First-principles data

Measurements on PdS2 (Pbca) find a volume of 18.99 Å³/atom (diffraction). With SCAN, we obtain for orthorhombic PdS₂ a volume of 19.9 Å³ per atom. In the lab, TiH2 (Fm-3m) shows a volume of 7.25 Å³/atom (diffraction). Calculations on delta-TiH2 [Fm-3m] with HSE06+D3 yield a volume of 6.7 Å³ per atom. Experiment gives La2O2S (P-3m1) a volume of 19.70 Å³/atom (diffraction). With r2SCAN, we obtain for hexagonal La2O2S [P-3m1] a volume of 19.9 Å³ per atom. Experiment gives UO2 (Fm-3m) a volume of 13.63 Å³/atom (diffraction). Calculations on cubic UO₂ with BEEF-vdW yield a volume of 13.5 Å³ per atom. As measured, TiOBr (Pmmn) has a volume of 18.77 Å³/atom (diffraction). With HSE06, we obtain for orthorhombic TiOBr [Pmmn] a volume of 21.0 Å³ per atom. In the lab, SrSe (Fm-3m) shows a volume of 30.23 Å³/atom (diffraction). With HSE06, we obtain for rock-salt SrSe [Fm3̄m] a volume of 30.8 Å³ per atom. With MS2, we obtain for tetragonal BaC₂ a volume of 22.9 Å³ per atom. Experimentally, CdCr2Se4 (Fd-3m) has a volume of 22.12 Å³/atom (diffraction). With r2SCAN+D4, we obtain for CdCr₂Se₄ spinel a volume of 22.3 Å³ per atom.